Calculated properties

Compound	Space group	Case	Theory	Result	experimental value
trigonal ScLuY2O6	P3m1	Sr_{Y} (site 2 of 2), 1 of 8 replaced	PBE	lattice constant a 3.611 Å; lattice constant c 11.63 Å; mean distance from the doped site to its 7 nearest neighbours 2.550 Å; change in volume per atom 1.976 %	-
hexagonal WTaO4	P-6m2	Sb_{Ta}, 1 of 4 replaced	LDA	density of states within about 0.4 eV of the Fermi level 0.217 states/eV per atom	-
orthorhombic LiSi2N3	Cmc21	(110) surface plane, 9.2 Å thick	MACE-MPA-0 (machine-learned potential)	surface energy 1.8 J/m2	-
trigonal AlTlPAs	P3m1	(11-20) surface plane, 6.2 Å thick	HSE06+D3(BJ)	theoretical band gap 1.0 eV	-
tetragonal Zn2CdS2Se	I-4m2	(100) surface plane, 9.9 Å thick	PET-MAD-S 1.6 (machine-learned potential)	surface energy 0.5 J/m2	-
monoclinic MgSnO2	P21/m	(010) surface plane, 3.5 Å thick	HSE06@PBE	electron affinity 2.7 eV	-
orthorhombic ordered In0.5Ga0.5N	Pmc21	(010) surface plane, 11.7 Å thick	PBE+D3	electron affinity 4.5 eV	-
anticotunnite Na2S	-	(001) surface plane, 4.2 Å thick	HSE06@PBE	ionization energy 3.8 eV	-
Ba3CaZr4O12	P-42m	-	HSE03	theoretical band gap 4.7 eV	-
rhombohedral TiTaSi2	R-3m	(11-20) surface plane, 7.1 Å thick	PBE	density of states within about 0.2 eV of the Fermi level 0.740 states/eV per atom	-
orthorhombic tridymite (SiO2)	C2221	(110) surface plane, 4.4 Å thick	LDA	theoretical smallest direct gap 5.268 eV	bulk SiO2 (P42/mnm): optical gap 8.75 eV (single crystal, 290 K, optical absorption threshold)
Hg2GeO4	Fddd	sheet, 1 layer	PET-OMat-S+D3(BJ) (machine-learned potential)	cleavage energy 0.9 J/m2	-